First-principles data

Ca$_2$FeO$_4$ (space group Pbca, orthorhombic); r²SCAN+U; volume: 12.0 Å³ per atom
F$_5$NRb$_3$V (space group I4/m, tetragonal); r²SCAN+U; volume: 19.4 Å³ per atom
cubic BaSnO3 (space group Pm-3m); HSE06; volume: 14.0 Å³ per atom; vs measured: volume = 13.87 Å³/atom (diffraction)
IrTa$_2$ (space group P6$_3$/mmc, hexagonal); r2SCAN; volume: 16.9 Å³ per atom
As$_2$CaCu$_2$Mg (space group P4/nmm, tetragonal); HSE06; volume: 18.2 Å³ per atom
CoGe$_3$Ni$_3$Sb (space group Pm, monoclinic); r2SCAN; volume: 14.3 Å³ per atom
FeNbO$_8$V$_2$ (space group Immm, orthorhombic); r²SCAN+U; volume: 10.5 Å³ per atom
CuF$_7$FeRb (space group Pc, monoclinic); r²SCAN+U; volume: 13.9 Å³ per atom
ramsdellite TiO2 (space group Pnma); r²SCANh; volume: 11.2 Å³ per atom; vs measured: volume = 11.43 Å³/atom (diffraction)
BaI$_2$O$_6$ (space group C2/c, monoclinic); PBE; volume: 19.8 Å³ per atom
H$_{11}$Mg$_2$Ta$_7$ (space group Cm, monoclinic); r2SCAN; volume: 9.5 Å³ per atom
CoF$_8$Ti (space group C2/m, monoclinic); r²SCAN+U; volume: 12.2 Å³ per atom
CuGaLiSc (space group F-43m, cubic); r2SCAN; volume: 15.0 Å³ per atom
Li$_3$MnNi$_4$O$_8$ (space group P-1, triclinic); r2SCAN; volume: 8.6 Å³ per atom
PbS$_4$Sc$_2$ (space group Pnma, orthorhombic); r²SCAN+rVV10; volume: 21.4 Å³ per atom; vs measured: volume = 21.40 Å³/atom (diffraction)
Cl$_6$MnRe (space group R-3, rhombohedral); r²SCAN+U; volume: 22.7 Å³ per atom